formula	space group	case	measured	functional	result
D022 TaGa3	-	-	volume = 16.05 Å³/atom (diffraction)	vdW-DF	volume 17.0 Å³ per atom
Zn2SeTe	P-4m2	+1% uniaxial strain along [001]	-	DFT-PBEsol	mean transverse strain -0.368 %
CaZnO2	I41/amd, no. 141	-	-	SevenNet-0 (machine-learned potential)	volume 12.2 Å³ per atom
CdAs2O6	P-31m, no. 162	+2.25% uniaxial strain along [0001]	-	PET-OMAD-S (machine-learned potential)	mean lattice thermal conductivity at 300 K 8.244 W/(m K); lattice thermal conductivity across the c axis at 300 K 10.31 W/(m K); lattice thermal conductivity along the c axis at 300 K 4.113 W/(m K); mean lattice thermal conductivity at 300 K with a single isotope of each element 8.334 W/(m K)
Al3In	I4/mmm, no. 139	-	-	DFT-r2SCAN	density 4.412 g/cm³; mean distance to the nearest neighbour 2.934 Å; lattice constant a 4.149 Å; lattice constant c 8.560 Å; mean distance from In to its 12 nearest neighbours 2.965 Å; mean distance from Al to its 12 nearest neighbours 2.965 Å
Sr2ZnP2	I4/mmm, no. 139	-	-	PET-MAD-S 1.6 (machine-learned potential)	shear modulus (Hill average) 16.81 GPa; Young's modulus (Hill average) 44.07 GPa; elastic constant C11 79.94 GPa; elastic constant C12 29.51 GPa; elastic constant C13 8.34 GPa; elastic constant C33 96.45 GPa
GaAl2P3	I-4m2, no. 119	+1.6% uniaxial strain along [001], other dimensions held	-	DFT-PBEsol	mean distance to the nearest neighbour 2.376 Å; shortest distance from Al to its first shell of neighbours 2.377 Å; longest distance from Al to its first shell of neighbours 2.380 Å
Zr2HfN3	P-3m1	-	-	DFT-PBEsol	volume 11.7 Å³ per atom
zircon-type LuPO4	I41/amd, no. 141	-	bulk modulus = 184 GPa (powder, high-pressure X-ray diffraction)	PET-OMAD-S (machine-learned potential)	bulk modulus 116 GPa
Ag3Sn	P-3m1, no. 164	-	Ag3Sn (Pmmn): volume = 18.49 Å³/atom (diffraction)	CHGNet 0.3.0 (machine-learned potential)	volume 20.4 Å³ per atom
Ta2WN3	P-6	-	-	DFT-PBEsol	resistivity times mean free path, ρλ (in the basal plane) 11.59 10⁻¹⁶ Ω m²; resistivity times mean free path, ρλ (along c) 15.85 10⁻¹⁶ Ω m²; Poisson's ratio (Hill average) 0.314; longitudinal speed of sound in a polycrystal 5.964 km/s; transverse speed of sound in a polycrystal 3.105 km/s; elastic Debye temperature 464.7 K
perovskite Ti3AlC	-	-	bulk modulus = 140.4 GPa (powder)	DFT-PBEsol	bulk modulus 163 GPa